At the HSE06 fit to orders, Monte Carlo level, Co5O4(AsO4) in F-43m, cubic (transition: Curie) shows a Curie temperature by the fit to orders in HSE06 of 359 K.
According to HSE06 fit to orders, Monte Carlo, iron orthotitanate (Fe2TiO4) in C2/m, monoclinic (transition: Curie) has a Curie temperature by the fit to orders in HSE06 of 47 K. When Fe2TiO4 (inverse spinel, Fd-3m) is measured, the Curie temperature is 142 K (weak ferromagnetism from canted sublattices, approximate).
According to HSE06 fit to orders, Monte Carlo, CuScCr4S8 in F-43m, cubic has a Curie temperature by the fit to orders in HSE06 of 106 K.
According to HSE06 fit to orders, Monte Carlo, iron(II,III) oxide (Fe3O4) in I41/amd, tetragonal (transition: Curie) has a Curie temperature by the fit to orders in HSE06 of 351 K. Experimentally, Fe3O4 (magnetite, Fd-3m) has a Curie temperature of 580 °C (natural sample).
At the HSE06 fit to orders, Monte Carlo level, Cr2Se2S in Pbcn (transition: Curie) shows a Curie temperature by the fit to orders in HSE06 of 355 K.
At the HSE06 fit to orders, Monte Carlo level, zircon-type gadolinium chromate(V) (couplings: orders-hse06, transition: Curie, tesla: 5) shows a Curie temperature by the fit to orders in HSE06 of 12 K. In the lab, GdCrO4 (I41/amd) shows a Curie temperature of 21.3 K (for Cr, of the Cr moments, by magnetisation and heat capacity).
According to HSE06 fit to orders, Monte Carlo, Cu2BeO4 in Fd-3m, cubic (transition: Curie) has a Curie temperature by the fit to orders in HSE06 of 168 K.
According to HSE06 fit to orders, Monte Carlo, CuMn(CO3)2 in P-1, triclinic (transition: Curie) has a Curie temperature by the fit to orders in HSE06 of 39 K.